Compound, Space group, Functional, Remark, V/N [Å^3/atom], lab value
powellite (CaMoO₄), -, DFT (PBEsol), -, 12.8, "volume = 12.99 Å³/atom (298 K, diffraction)"
Pd5Au4Ag2, P-1, PET-MAD-S 1.6 (machine-learned potential), -, 16.3, -
CoPdCuSn, P3m1, DFT (r2SCAN), -, 16.1, -
Li₄BaAs₂, No. 166, hybrid DFT (HSE06), -, 20.5, -
Mn3Fe6Co4Ni2, P-1, PET-OMat-S (machine-learned potential), -, 10.8, -
RaBe₂P₂, No. 139, r2SCAN+D3(BJ)-ATM, -, 18.6, -
Sr₂Bi₂O₂Te₃, No. 12, hybrid DFT (HSE06), -, 28.5, -
AgAl₂In₃Se₈, No. 81, DFT (r2SCAN), -, 27.3, -
Ta3NbC2N2, P-6m2, DFT (r2SCAN), -, 11.1, -
Ag2SnTiS4, Pmn21, PET-OMat-S (machine-learned potential), -, 24.8, -
ZnAl2Se2S2, P-42m, DFT (PBEsol), doubtful, 21.7, -
rock salt InAs, -, vdW-DF-cx, -, 23.5, InAs (F-43m): volume = 27.79 Å³/atom (diffraction)